First-principles data

When ScLa (space group P-6m2) is calculated with r²SCAN, the enthalpy of formation is 0.13 eV/atom.
We ran PET-MAD-S 1.6 (machine-learned potential) on MgPt3 (space group No. 221) and found that its enthalpy of formation is -0.62 eV/atom. In the lab, it shows a formation enthalpy of -178 kJ/mol (at 298 K, by solution calorimetry).
We ran HSE on HfNTi2 (space group No. 65) and found that its enthalpy of formation is -1.10 eV/atom.
We ran HSE on CuHf2Rh (space group No. 123) and found that its enthalpy of formation is -0.53 eV/atom.